Computed values

When NiAs-type barium oxide (P63/mmc, no. 194) is calculated with WC, the V/N is 20.2 Å^3/atom.

When K2Na2Te4Ti (C222, no. 21) (biaxial ε_∥ = -2%, (100) plane) is calculated with vdW-DF3-opt2, the theoretical E_gap is 1.21 eV.

We ran HISS on In3Ga4NAs6 (Cm) and found that its theoretical E_gap is 0.59 eV.

When AuGeSr (P-6m2, no. 187) is calculated with LDA (VWN), the average DOS within approximately ±0.2 eV of the Fermi level is 0.456 states/eV per atom and the avg. Fermi velocity v_F is 6.021 10⁵ m/s.

We ran LDA on MgPb7SSe7 (P3m1, no. 156) and found that its hole effective mass (harmonic mean over directions) is 0.228 m_e.

When BrClF2Sr2 (P4mm, no. 99) (at the lattice parameters of Ba2F2ClBr) is calculated with GGA-PBEsol, the theoretical lowest direct band-gap energy E_dir is 4.686 eV.

We ran PBEsol on HSE06 bands with spin–orbit coupling on AlGa2P3 (I-4m2, no. 119) and found that its hole mobility within the (001) plane at room temperature is 182.9 cm² V⁻¹ s⁻¹, its μ_h along c at room temperature is 179.2 cm² V⁻¹ s⁻¹, its mean μ_p within the strained plane at room temperature is 182.9 cm² V⁻¹ s⁻¹ and its hole mobility μ_h normal to the plane of strain at room temperature is 179.2 cm² V⁻¹ s⁻¹.

We ran HSE on post-perovskite calcium stannate and found that its theoretical E_gap is 4.38 eV. Experimentally, CaSnO3 (Pnma) has a band gap of 4.4 eV (powder, diffuse reflectance).

When Mg3NSb (Pm-3m) (+0.8% biaxial strain in the (001) plane) is calculated with r²SCAN, the crystallographic density D_x is 4.194 g/cc, the mean nearest-neighbor separation is 2.353 Å, the minimum distance from Sb to its nearest neighbors is 3.073 Å, the maximum first-shell Sb–neighbour separation r_max is 3.093 Å and the out-of-plane strain ε_⊥ for the (001) orientation is -0.491 %.

We ran mBEEF on AlCoHfRu (F-43m, no. 216) and found that its V/N is 14.0 Å^3/atom.

When Ag4PtSn (C2/m, no. 12) is calculated with r²SCAN, the average Pt-site bond length (12 nearest neighbors) is 2.922 Å.

We ran r²SCAN+SOC on CSi2Sn5 (P3m1, no. 156) (at 4 gigapascals) and found that its theoretical E_gap is 0.00 eV.

We ran HSE on Mg3RhSi2Y3 (P-62m, no. 189) and found that its theoretical E_gap is 0.00 eV.

When ordered TiPdGe0.5Si0.5 (R3m, no. 160) is calculated with r²SCAN, the V/N is 16.9 Å^3/atom.

When ordered CsLi2P0.5Sb0.5 (Pmm2, no. 25) is calculated with HISS+SOC (remark: without LO-TO splitting), the top zone-centre optical mode is 461 cm⁻¹.

When Mn3Nb2Ti (P4/mmm, no. 123) (under uniaxial strain of +1% in the [100] direction) is calculated with SevenNet-l3i5 (machine-learned potential), the energy relative to the unstrained structure is 0.638 meV/atom and the uniaxial stress (tension positive) is 1.468 GPa.

We ran TM on tantalum digermanide (P6222, no. 180) (at 5 gigapascals) and found that its average DOS within approximately ±0.2 eV of the Fermi level is 0.369 states/eV per atom.

We ran RS-DDH on orthorhombic lanthanum scandate (biaxial ε_∥ = +0.8%, (001) plane) and found that its theoretical lowest direct band-gap energy E_dir is 6.336 eV. As measured, unstrained LaScO3 (Pnma) has a band gap of 6.0 eV (onset of optical conductivity).

When NaLiCdTiO4 (I-4) is calculated with MS-PBEl, the formation enthalpy is -2.11 eV atom⁻¹.

When HfO3Ra (Pm-3m, no. 221) is calculated with LDA, the static k value is 33.1.

When Al2Fe (Fmmm, no. 69) is calculated with HSE, the formation enthalpy is -0.13 eV atom⁻¹. Experimentally, Al2Fe (P-1) has a formation enthalpy of -18.9 kcal/mol (298 K).

When MgP2 (I4122, no. 98) is calculated with HLE17, the theoretical lowest direct band-gap energy E_dir is 2.198 eV.

We ran optB88-vdW on As2BaHf (P63/mmc, no. 194) and found that its lowest optical phonon frequency at Γ (imaginary shown as negative) is 42.05 cm⁻¹.

When AlInN2 (P-4m2) (+3% uniaxial strain along [100], other dimensions held) is calculated with SOGGA11, the theoretical E_gap is 1.08 eV. In the lab, Al0.5In0.5N (alloy, wurtzite, P63mc) shows an optical gap of 2.56 eV (film, sputtered on sapphire, degenerate n-type 10^20-10^21 cm-3, Burstein-Moss shifted).

We ran PET-OMat-S (machine-learned potential) on MnP2V3 (I4mm, no. 107) and found that its G_Hill is 69.22 GPa, its Hill-averaged Young's modulus is 181.2 GPa, its elastic stiffness c11 is 192.3 GPa, its elastic stiffness c12 is 160.4 GPa, its elastic stiffness c13 is 95.32 GPa and its elastic stiffness c33 is 351.3 GPa.

When Au4CaSb2 (R-3m, no. 166) is calculated with r²SCAN, the crystallographic density D_x is 11.20 g/cc, the mean nearest-neighbor separation is 2.796 Å, the unit cell dimension a is 4.694 Å, the unit cell dimension c is 24.98 Å and the average Au-site bond length (first coordination sphere) is 3.062 Å.

When Hf3Rh3Ni2B (P-62m) is calculated with HSE, the average DOS within approximately ±0.4 eV of the Fermi level is 0.255 states/eV per atom.

When IrSiTa (F-43m, no. 216) (under uniaxial strain of -3% in the [111] direction) is calculated with GGA-PBEsol, the lowest optical phonon frequency at Γ (imaginary shown as negative) is 202.2 cm⁻¹.

We ran GGA-PBEsol on BiCa4OP (I4mm, no. 107) and found that its elastic stiffness c13 is 25.48 GPa, its elastic stiffness c33 is 92.04 GPa, its elastic stiffness c44 is 32.63 GPa, its Poisson's ratio (Voigt–Reuss–Hill average) is 0.218, its v_L (polycrystal) is 4.952 km/s and its polycrystalline shear wave velocity is 2.973 km/s.

We ran HSE on chalcopyrite AgGaSe2 (I-42d) and found that its theoretical lowest direct band-gap energy E_dir is 1.387 eV. When AgGaSe2 (I-42d) is measured, the band gap is 1.79 eV (single crystal, 80 K, optical absorption edge).

When Pd2In3 (P-3m1) (+2.4% uniaxial strain along [0001], other dimensions held) is calculated with BLYP, the average DOS within approximately ±0.2 eV of the Fermi level is 0.299 states/eV per atom and the uniaxial stress (tension positive) is 2.252 GPa.

We ran SevenNet-0 (machine-learned potential) on In2Pd (I4/mcm, no. 140) and found that its compression modulus is 78 GPa.